Simulation summary

At the HSE06 level, Rh6PdPt in Cmmm, No. 65 shows a formation energy of 0.04 eV atom⁻¹.
According to WC, Sc2Hf6AsP3 in Amm2 (on the lattice of Sc2Ti6AsP3) has an average DOS within approximately ±0.4 eV of the Fermi level of 0.501 states/eV per atom.
According to HSE06, In2NiAu3Sn3 in P3m1 has a calculated band gap of 0.00 eV.
According to optB88-vdW, Au2PdSn4 in R-3m has a calculated band gap of 0.00 eV.
At the LDA level, Ti2TaRu3 in Cmmm, No. 65 (remark: doubtful: it includes the strain energy of another functional's geometry) shows a formation energy of -0.59 eV atom⁻¹.
At the MACE-MPA-0 (machine-learned potential) level, ZnSiPSb in Cc, No. 9 (using the ZnSiPAs cell parameters) shows a polycrystalline shear modulus in the Voigt-Reuss-Hill approximation of 24.42 GPa, a Young's modulus E in the Hill approximation of 68.70 GPa, a ν (Hill average) of 0.407, a longitudinal sound velocity vl (polycrystalline) of 5.626 km s⁻¹, an isotropic aggregate VS of 2.230 km s⁻¹ and a ΘD (elastic) of 273.5 K.
According to PBEsol+DMFT, Co2NiAg3 in P3m1, No. 156 (+2% equibiaxial strain in (0001)) has a largest local d moment surviving at long times in the paramagnet of 1.710 μ_B and a largest instantaneous d-shell moment m_inst of 1.894 μ_B.
According to vdW-DF2, Sn5Pb2Si3 in Imm2 (on the lattice of Sn5Ge2Si3) has a calculated band gap of 0.00 eV.
According to PET-OMat-S (machine-learned potential), W2MnPtNi2 in P4mm, No. 99 ((100) biaxial strain, ε∥ = +1.6%, ε⊥ = 0) has a strain energy of 4.128 meV/atom and a direction-averaged in-plane stress σip (positive for tension) of 3.589 GPa.
At the HSE06 level, PbMg2Cl6 in P-31m, No. 162 ([1-100], [11-20] shear strain component = +2.25%) shows a calculated minimum vertical band gap of 5.266 eV, a median of the optical transition energies of 10.64 eV, a strain energy of 0.836 meV/atom and a shearing stress of 0.381 GPa.
At the SevenNet-l3i5+D3(BJ) (machine-learned potential) level, scandium phosphate (ScPO4) in Cmcm, No. 63 shows a polycrystalline shear modulus in the Voigt-Reuss-Hill approximation of 57.40 GPa, a Young's modulus E in the Hill approximation of 141.9 GPa, a ν (Hill average) of 0.236, a longitudinal sound velocity vl (polycrystalline) of 7.131 km s⁻¹, an isotropic aggregate VS of 4.191 km s⁻¹ and a ΘD (elastic) of 606.6 K.
According to r2SCAN, Fe3Co4Pt3 in P3m1, No. 156 has an average DOS within approximately ±0.2 eV of the Fermi level of 0.656 states/eV per atom, a spin polarisation of the electronic states near the Fermi level of -54.43 % and a highest spin magnetic moment among all atomic sites of 3.019 μ_B.
At the PBEsol level, Na2MgSiS4 in I-42m (on the lattice of Na2MgGeS4) shows a ΘD (elastic) of 301.1 K.
According to r²SCAN+rVV10+SOC, CdPbAs2 in I-42d, No. 122 has a formation energy of -0.01 eV atom⁻¹.
At the PBEsol level, CuAuSn in R-3m, No. 166 shows a V/N of 18.7 Å³ per atom.
According to vdW-DF3-opt2, TiPdGe in P-62m, No. 189 (+0.8% strain applied along the [0001] axis) has a calculated band gap of 0.00 eV.
At the r2SCAN level, C54 TiGe2 in Fddd (+1% biaxial strain in the (010) plane) shows a V/N of 16.1 Å³ per atom. In experiments on unstrained TiGe2 (Fddd), the volume is 15.97 Å³/atom (diffraction).
At the mBEEF level, Ti2Mo2Ru in I4/mmm (+2.4% uniaxial strain along [100]) shows an average DOS within approximately ±0.2 eV of the Fermi level of 0.472 states/eV per atom, a strain energy of 8.491 meV/atom and a uniaxial normal stress (compression negative) of 8.599 GPa.
According to r2SCAN, Pt3IrGe4 in C2/m, No. 12 has a formation energy of -0.35 eV atom⁻¹.
At the HSE06 level, In2W3O12 in Pbcn shows an a-axis lattice constant of 13.60 angstrom, a unit-cell parameter b of 9.720 angstrom, a c-axis length of 9.817 angstrom, a density ρ of 4.981 g/cm3, an avg. NN distance rNN of 1.805 angstrom and a shortest O–neighbor distance in the first coordination shell of 1.760 angstrom. Experiment gives it a = 13.382, b = 9.614, c = 9.713 Å (diffraction, on the paper's own axes).
At the r2SCAN level, Ti3Cu4 in I4/mmm, No. 139 shows an a-axis lattice constant of 3.117 angstrom, a c-axis length of 19.82 angstrom, a density ρ of 6.863 g/cm3 and an avg. NN distance rNN of 2.576 angstrom. In the lab, it shows a = 3.126 Å (Ti3Cu4 type).
According to r2SCAN, BaCr2O5 in Pmmn, No. 59 (+1.5% strain applied along the [001] axis) has a total magnetic moment per atom of 0.00 μ_B/atom.
According to HSE06, MnCo4Ge6 in I-42m, No. 121 has a total magnetic moment per atom of 0.50 μ_B/atom.
According to HSE06, Fe3N8 in R-3m, No. 166 (↑↑ spin arrangement) has a highest spin magnetic moment among all atomic sites of 1.037 μ_B.